Computed values

crystal; symmetry; functional; ΔH_f [eV per atom]; lab value
MgCu5Al2; #141; r²SCAN; -0.17; -
RbK2UTe4; #10; r²SCAN+rVV10; -1.10; -
NaCaPuCl6; P-31c; r²SCAN+rVV10; -2.49; -
Rb2CeInBr6; #14; r²SCAN+U; -1.86; -
CaFe2Si3; #63; r²SCAN; -0.37; -
SrMg2Sn; P4/nmm; r²SCAN; -0.38; -
ZnScInTe3; #62; r²SCAN+rVV10; -0.81; -
Ni5ZnAl4; #123; r²SCAN; -0.59; -
Ho6NpO12; #148; r²SCAN; -3.84; -
CePH; #194; r²SCAN; -1.12; -
Heusler Co2TiSn; #225; r²SCAN; -0.37; formation enthalpy -154 kJ/mol (powder, 298 K, high-temperature direct synthesis calorimetry)
BaYTl2; #123; r²SCAN; -0.50; -
LaMgAl; #186; r²SCAN; -0.30; -
Sc4PdCu2Ag; #166; r²SCAN; -0.42; -
LuNi2Be3; #191; r²SCAN; -0.38; -
Tl3Cr2NpSe6; #12; r²SCAN+rVV10; -0.90; -